AuAl in Fd-3m by revPBE -> mean atomic volume 18.0 Å3/atom
Si2GeSn in R3m, +1% uniaxial strain along [0001] by GFN1-xTB (tight binding) -> mean atomic volume 24.7 Å3/atom
Ta2NbSi6 in C222 by PBEsol -> mean atomic volume 14.3 Å3/atom
rutile TaO2 in P42/mnm by PBE -> mean atomic volume 12.0 Å3/atom; vs lab value: TaO2 (I41/a): volume = 11.31 Å³/atom (diffraction)